First-principles data

crystal & space group & system & functional & remark & calculated smallest valence-to-conduction band separation at the same k-point [eV] & expt. \\
\hline
silicon hexaboride (SiB6) & Pm-3m, No. 221 & - & r2SCAN0 & - & 1.80 & SiB6 (Pnnm): band gap = 0.5 eV (approximate) \\
lithium metasilicate (Li2SiO3) & Cmc2_1, No. 36 & on the r2SCAN structure & DD-RSH-CAM & - & 10.20 & - \\
Br2LaS2Sb & P2_1/c, No. 14 & on the r2SCAN+rVV10 structure & DD-r2SCANH with spin-orbit coupling & - & 3.47 & - \\
alpha-sodium antimony disulfide & - & - & DFT-r2SCAN & - & 1.24 & NaSbS2 (alloy, Fm-3m): smallest direct gap = 2.0 eV (film, optical absorption) \\
Bi2I4O13 & P212121 & on the r2SCAN structure & CAM-B3LYP & - & 7.42 & - \\
BiVO2(SeO3)2 & P21/c & - & rVV10 & - & 2.32 & - \\
YAG (YAG) & - & on the r2SCAN structure & HSE06 with spin-orbit coupling & - & 6.24 & optical gap = 6.2 eV (garnet, approximate, ultraviolet absorption) \\
B9BaLiO15 & R-3c, No. 167 & - & DFT-HSE06 & - & 7.40 & - \\
Ag5S4Sb & Cmc2_1, No. 36 & on the r2SCAN structure & r2SCANh & - & 1.59 & band gap = 1.62 eV (stephanite, powder, diffuse reflectance spectroscopy) \\
bixbyite-type thulium(III) sulfide & - & on the r2SCAN structure & G0W0@PBE & 4f levels left out & 3.62 & - \\
δ-cesium lead iodide & - & - & HSE06, corrected for spin-orbit coupling & - & 2.58 & - \\
B3KO9Zn4 & P2/c, No. 13 & on the r2SCAN structure & HLE17 & - & 4.45 & - \\